Formula & Space group & System & Functional & Remark & Result & observed \\
\hline
alpha-PbO & P4/nmm & Ge$_{\mathrm{Pb}}$, 1 in 16 & vdW-DF3-opt1 & - & calculated widest gap in the density of states around E$_F$ 1.071 eV; calculated ε(lowest unoccupied) − ε(highest occupied) 1.071 eV & PbO (P4/nmm): band gap 1.94 eV (an indirect gap, at 300 K, by optical absorption, on a single crystal) \\
KSnF$_3$ & P2$_1$/m & Na$_{\mathrm{K}}$, 1 in 6 & optB86b-vdW & - & calculated widest gap in the density of states around E$_F$ 3.456 eV; calculated ε(lowest unoccupied) − ε(highest occupied) 3.456 eV & - \\
Cu$_2$ZnO$_4$ & I4$_1$/amd & Cd$_{\mathrm{Zn}}$, 1 in 4 & r2SCAN & not the ground state & calculated widest gap in the density of states around E$_F$ 0.299 eV; calculated ε(lowest unoccupied) − ε(highest occupied) 0.299 eV & - \\
ringwoodite (Mg$_2$SiO$_4$) & - & - & HSE06 & - & calculated widest gap in the density of states around E$_F$ 6.985 eV; calculated ε(lowest unoccupied) − ε(highest occupied) 6.985 eV & Mg2SiO4 (Pnma): optical gap 8.4 eV (optical absorption and reflectivity) \\
SrBi2O4 & C2/m & P substituting for O (site 2 of 4), 1 in 16 & HSE06 & doubtful & calculated widest gap in the density of states around E$_F$ 1.445 eV & - \\
zircon (ZrSiO$_4$) & - & - & LDA & - & calculated widest gap in the density of states around E$_F$ 4.594 eV; calculated ε(lowest unoccupied) − ε(highest occupied) 4.594 eV & band gap 6.5 eV (body-centred tetragonal, approximate experimental value) \\
InGa$_3$Se$_4$ & - & Si$_{\mathrm{Ga}}$ (site 1 of 3) in a sheet, 5.56% Si & LDA & - & calculated widest gap in the density of states around E$_F$ 1.359 eV; calculated ε(lowest unoccupied) − ε(highest occupied) 0.000 eV & - \\
Pb4S3Te & Cm & neutral S vacancy (6-fold site), 32-atom cell & CAM-B3LYP+SOC & doubtful: the k-points may have missed a band edge, or a crossing of bands & calculated widest gap in the density of states around E$_F$ 1.633 eV; calculated ε(lowest unoccupied) − ε(highest occupied) 1.633 eV & - \\
beta-Lu$_2$Si$_2$O$_7$ & - & Ag$_{\mathrm{Si}}$, 1 in 6 & r2SCAN & - & calculated widest gap in the density of states around E$_F$ 3.630 eV; calculated ε(lowest unoccupied) − ε(highest occupied) 0.524 eV & undoped Lu2Si2O7 (C2/m): optical gap 7.15 eV (10 K, exciton peak in synchrotron VUV luminescence excitation) \\
Li4NbFe3O12 & P2 & Ru substituting for Fe (site 2 of 3), 1 in 6 & HSE06 & not the ground state; doubtful: the run may have ended in a false, metastable or unconverged electronic or spin state & calculated widest gap in the density of states around E$_F$ 1.018 eV; calculated ε(lowest unoccupied) − ε(highest occupied) 1.018 eV; net magnetic moment of the simulation cell (spin only) 16 μ_B; largest local magnetic moment (spin contribution) 2.791 μ_B & - \\
YSc$_2$GaN$_4$ & Pm & - & PBE0 & - & calculated widest gap in the density of states around E$_F$ 3.522 eV; calculated ε(lowest unoccupied) − ε(highest occupied) 3.522 eV & - \\
CuSiO$_3$ & P2$_1$/m & - & optPBE-vdW & not the ground state & calculated widest gap in the density of states around E$_F$ 1.745 eV; calculated ε(lowest unoccupied) − ε(highest occupied) 0.376 eV & CuSiO3 (dehydrated dioptase, R-3): band gap 3.52 eV (powder, 300 K, UV-VIS reflectance) \\